{"formula": "Al2NCl", "sg": "P3m1", "case": "at 2 GPa", "xc": "DFT (LDA)", "remark": "doubtful", "density of states within about 0.4 eV of the Fermi energy [states/eV per atom]": 0.145}
{"formula": "Co₂Ir", "sg": "I4/mmm", "case": "5 GPa", "xc": "DFT-PBEsol", "density of states within about 0.4 eV of the Fermi energy [states/eV per atom]": 1.329, "highest spin magnetic moment among all atomic sites [μB]": 1.433}
{"formula": "PtPd₂", "sg": "Fmmm", "xc": "DFT-PBE", "remark": "doubtful", "density of states within about 0.4 eV of the Fermi energy [states/eV per atom]": 1.620}
{"formula": "TiMo2ReS8", "sg": "P3m1", "xc": "DFT (LDA)", "density of states within about 0.4 eV of the Fermi energy [states/eV per atom]": 0.308, "electron spin polarization in an energy window around E_F [%]": 11.84, "highest spin magnetic moment among all atomic sites [μB]": 0.419}
{"formula": "Ta₂MoCo₉", "sg": "R3̄m", "case": "+1.6% strain along the [0001] axis, no transverse cell relaxation", "xc": "DFT-PBEsol", "density of states within about 0.4 eV of the Fermi energy [states/eV per atom]": 1.016, "axial stress under uniaxial loading (tensile positive) [GPa]": 8.020}
{"formula": "Fe₈Co₇Ni", "sg": "P4/mmm", "xc": "DFT-r2SCAN", "density of states within about 0.4 eV of the Fermi energy [states/eV per atom]": 0.514, "electron spin polarization in an energy window around E_F [%]": -47.88, "highest spin magnetic moment among all atomic sites [μB]": 3.069}
{"formula": "HfWN₂", "sg": "P6̄m2", "case": "P6̄m2 ordered phase, 25% dissimilar pairs", "xc": "rSCAN", "density of states within about 0.4 eV of the Fermi energy [states/eV per atom]": 0.154}
{"formula": "Sn4SSe7", "sg": "P3m1", "xc": "PBE+D3(BJ)", "remark": "doubtful", "density of states within about 0.4 eV of the Fermi energy [states/eV per atom]": 0.390}
{"formula": "Ta₃Nb₃As₂P₄", "sg": "Cm", "xc": "DFT-PBE", "density of states within about 0.4 eV of the Fermi energy [states/eV per atom]": 0.242}
{"formula": "CoNi₃Si₈", "sg": "C2/m", "case": "+0.5% strain applied along the [010] axis", "xc": "DFT-PBE", "density of states within about 0.4 eV of the Fermi energy [states/eV per atom]": 0.197}
{"formula": "spinel copper(II) gallate", "sg": "Fd3̄m", "xc": "DFT-PBEsol", "remark": "not the ground state; doubtful", "density of states within about 0.4 eV of the Fermi energy [states/eV per atom]": 0.483, "electron spin polarization in an energy window around E_F [%]": -28.17}
{"formula": "Mo3ReS8", "sg": "Pmm2", "case": "-2% biaxial strain in the (010) plane", "xc": "GFN1-xTB (tight binding)", "remark": "doubtful: it relaxed to a cell whose proportions differ from the given one's by over 8%", "density of states within about 0.4 eV of the Fermi energy [states/eV per atom]": 0.231, "strain energy E_s [meV/atom]": 8.253, "direction-averaged in-plane stress σ_ip (positive for tension) [GPa]": -3.736}
{"formula": "ordered TiSe₀.₇₅Te₁.₂₅", "sg": "Pm", "xc": "r2SCAN+D3(BJ)", "density of states within about 0.4 eV of the Fermi energy [states/eV per atom]": 0.337}
{"formula": "VAlO₃", "sg": "R3c", "case": "in the ferromagnetic phase", "xc": "DFT-PBEsol", "remark": "doubtful", "density of states within about 0.4 eV of the Fermi energy [states/eV per atom]": 0.557, "electron spin polarization in an energy window around E_F [%]": 99.99}
{"formula": "Mo₇CrN₈", "sg": "Cm", "case": "(001) plane strained biaxially by -0.5%", "xc": "DFT-PBE", "density of states within about 0.4 eV of the Fermi energy [states/eV per atom]": 0.445, "strain energy E_s [meV/atom]": 0.819, "direction-averaged in-plane stress σ_ip (positive for tension) [GPa]": -2.664}
{"formula": "RuCo₂PdSi₈", "sg": "P4/mmm", "xc": "DFT-PBE", "density of states within about 0.4 eV of the Fermi energy [states/eV per atom]": 0.328}
{"formula": "TiNbN₂", "sg": "P2/m", "xc": "DFT-PBEsol", "density of states within about 0.4 eV of the Fermi energy [states/eV per atom]": 0.431}
{"formula": "TaMoS₂Se₂", "sg": "P3m1", "xc": "optB88-vdW", "density of states within about 0.4 eV of the Fermi energy [states/eV per atom]": 0.355}
{"formula": "Fe₉Pt₂Co", "sg": "P4/mmm", "xc": "DFT-r2SCAN", "density of states within about 0.4 eV of the Fermi energy [states/eV per atom]": 0.552, "electron spin polarization in an energy window around E_F [%]": -53.29, "highest spin magnetic moment among all atomic sites [μB]": 3.051}
{"formula": "NbTi₂VS₈", "sg": "P2/m", "xc": "DFT-PBEsol", "density of states within about 0.4 eV of the Fermi energy [states/eV per atom]": 0.476, "electron spin polarization in an energy window around E_F [%]": 27.38, "highest spin magnetic moment among all atomic sites [μB]": 0.806}
{"formula": "Pt₂Re₂S₇Se", "sg": "P3m1", "xc": "PBE+D3(BJ)", "density of states within about 0.4 eV of the Fermi energy [states/eV per atom]": 0.746, "electron spin polarization in an energy window around E_F [%]": 0.76, "highest spin magnetic moment among all atomic sites [μB]": 0.110}
{"formula": "LaCrSb₃ (lanthanum chromium triantimonide)", "sg": "Pbcm", "xc": "DFT (LDA)", "density of states within about 0.4 eV of the Fermi energy [states/eV per atom]": 0.589, "electron spin polarization in an energy window around E_F [%]": 16.98, "highest spin magnetic moment among all atomic sites [μB]": 2.276, "lab value": "ordered moment 1.61 μB (single crystal, for Cr, 2 K, SQUID magnetometry)"}
{"formula": "Ba₃RuTi₂O₉", "sg": "P4/mmm", "xc": "DFT-PBE", "remark": "doubtful", "density of states within about 0.4 eV of the Fermi energy [states/eV per atom]": 0.239, "highest spin magnetic moment among all atomic sites [μB]": 0.453}
{"formula": "Ta₅W₂C₇", "sg": "R3̄m", "case": "+2.25% biaxial strain in (0001), no Poisson relaxation", "xc": "DFT-r2SCAN", "density of states within about 0.4 eV of the Fermi energy [states/eV per atom]": 0.361, "direction-averaged in-plane stress σ_ip (positive for tension) [GPa]": 16.55}